Calculated properties

paradamite (HZn2AsO5) / r²SCAN / ρ_calc 4.573 g/cc / average nearest-neighbour interatomic distance 1.599 Å / a 5.624 Å / lattice constant b 5.819 Å / unit cell dimension c 6.746 Å / average distance between As and its 4 nearest neighbours 1.701 Å [experiment: density = 4.55 g/cm³ (paradamite), a = 5.638, b = 5.827, c = 6.692 Å (structure refinement, on the paper's own axes)]
β-AgBiSe2, substitutional Sb impurity at the Se site, 25% Sb / GGA-PBEsol / a 4.084 Å / unit cell dimension c 20.31 Å / avg. dopant–NN distance (6 neighbors) 2.971 Å / relative change in volume per atom 2.882 %
Ge3STe2(010) surface (space group Cm), 8.1 Å film / GGA-PBE / EA 3.93 eV
BiTaS4 (space group Cm), nanosheet, 3 layers / PBE+D3(BJ) (remark: doubtful: the cells may differ in a second way, such as a distortion that only some of them made, so their differences needn't come from the stated change) / cleaving energy 0.45 J m-2